{"compound": "SiGe", "space_group": "Pmma", "method": "r²SCAN", "remark": "without LO-TO splitting", "highest-frequency Γ mode without LO–TO splitting [cm⁻¹]": 487, "measured": "Si0.5Ge0.5 (diamond-type random alloy, Fd-3m): highest zone-centre phonon 490 cm⁻¹ (film, 300 K, Raman scattering)"}
{"compound": "Bi2InGaO6", "space_group": "P-6m2", "method": "PBEsol", "hole eff. mass (directional harmonic avg.) [m₀]": 1.317}
{"compound": "Fe3CoB4", "space_group": "Pm", "method": "PET-OMat-S (machine-learned potential)", "remark": "without LO-TO splitting", "highest-frequency Γ mode without LO–TO splitting [cm⁻¹]": 744}
{"compound": "BaAl2RuO6", "space_group": "P21/m", "method": "PBEsol", "remark": "doubtful", "largest local spin magnetic moment μ_spin [μ_B]": 1.419}
{"compound": "Ta2NbCN2", "space_group": "Amm2", "method": "PBE", "unit cell dimension a [angstrom]": 2.926, "lattice constant b [angstrom]": 9.226, "c [angstrom]": 5.225, "density [g/cm^3]": 11.65, "avg. NN distance rNN [angstrom]": 2.108}
{"compound": "BN", "space_group": "P-6m2", "system": "+3% (0001) biaxial strain", "method": "vdW-DF", "remark": "doubtful", "hole eff. mass (directional harmonic avg.) [m₀]": 1.041}
{"compound": "NiCuIn4", "space_group": "I422", "method": "WC", "formation energy per atom [eV atom⁻¹]": 0.0}
{"compound": "Sr2RuSnO6", "space_group": "P4/mmm", "method": "AM05", "density of electronic states g(E) within roughly 0.2 eV on either side of the Fermi level [states/eV per atom]": 0.455, "spin polarization near EF [%]": -10.37, "largest local spin magnetic moment μ_spin [μ_B]": 0.684}